Calculations on SiO2 in C2221 (+1.5% uniaxial strain along [001]) with r2SCAN+D3(BJ) yield an εs of 3.9. Experiment gives unstrained SiO2 (amorphous, fused silica) a static permittivity of 3.78.

With r2SCAN, we obtain for caesium peroxide in Cmce (+2.25% uniaxial strain parallel to [010]) an εs of 8.8.

With PBEsol, we obtain for InIrTiMg in F-43m (remark: doubtful) an εs of 39.6.

Calculations on strontium pyroniobate in Cmc21 with r2SCAN yield an εs of 47.9. In the lab, it shows a static permittivity of 48 (at 10 kHz).

Calculations on HfZn2SiO6 in R3 with r2SCAN (remark: doubtful: two programs disagree under PBEsol) yield an εs of 26.3.

Calculations on PbCaTe2 in P4/mmm with PBEsol (remark: doubtful) yield an εs of 56.6.

With r2SCAN+D3(BJ)-ATM, we obtain for ordered Mg0.25Cd0.75Se0.75S0.25 in R3m an εs of 8.7.

Calculations on ordered Cs1.5K0.5LiP in Pm (shear strain of +1.12% between the [001] and [010] directions) with r2SCAN yield an εs of 14.7.

Calculations on Zn3PbSe2Te2 in Amm2 with PBEsol (remark: doubtful) yield an εs of 17.9.

Calculations on Zn3BeSe2Te2 in Pmm2 (under 1.5 GPa) with r2SCAN yield an εs of 9.5.

With PBEsol, we obtain for ordered Cs0.5Rb0.5GaS2 in C2 an εs of 10.1.

Calculations on SnCaAg2Cl6 in R3 with PBEsol yield an εs of 13.3.

Calculations on LuSeF in Cmcm with PBEsol yield an εs of 13.5.

Calculations on LaHfNbO6 in P-31c (+0.5% biaxial strain in the (0001) plane) with PBEsol yield an εs of 30.9.

Calculations on ordered Mg0.5Cd0.25Zn0.25Te in Cm with r2SCAN yield an εs of 8.8.

Calculations on LuTaO4 in I41/a with PBEsol yield an εs of 27.4. Experimentally, LuTaO4 (M'-type fergusonite, P2/a, P2/c) has a static permittivity of 16.2 (ceramic, 300 K, infrared reflectivity fit).